According to r2SCAN, ThAl2CdO6 (space group R32) has a cell volume per atom of 10.4 A^3/atom.
At the r²SCAN+rVV10 level, LiPbCl3 (space group Ia-3) shows a cell volume per atom of 25.1 A^3/atom.
According to r²SCAN+rVV10, Bi3In2K3 (space group Cmcm) has a cell volume per atom of 35.8 A^3/atom.
At the r²SCAN+U level, Mn2As2O5 (space group C2) shows a cell volume per atom of 17.1 A^3/atom.
According to r²SCAN+rVV10, Ba2CdBeTe4 (space group I-42m) has a cell volume per atom of 31.4 A^3/atom.
According to PBE, MgNa2Si (space group P63/mmc) has a cell volume per atom of 23.9 A^3/atom.
At the r2SCAN level, Cr5Na4O10 (space group C2/m) shows a cell volume per atom of 10.6 A^3/atom.
According to r2SCAN, CoMgSi (space group P4/nmm) has a cell volume per atom of 14.4 A^3/atom.
According to r2SCAN, Fe2Li2Sb3O12 (space group P2) has a cell volume per atom of 11.0 A^3/atom.
According to PBE, In8RhCe2 (space group P4/mmm) has a cell volume per atom of 24.9 A^3/atom. Experimentally, it has a volume of 24.25 Å³/atom (298 K, diffraction).
According to r2SCAN, AlSI (space group Pca21) has a cell volume per atom of 32.6 A^3/atom.
According to r2SCAN, Mn2VSi6 (space group C222) has a cell volume per atom of 11.8 A^3/atom.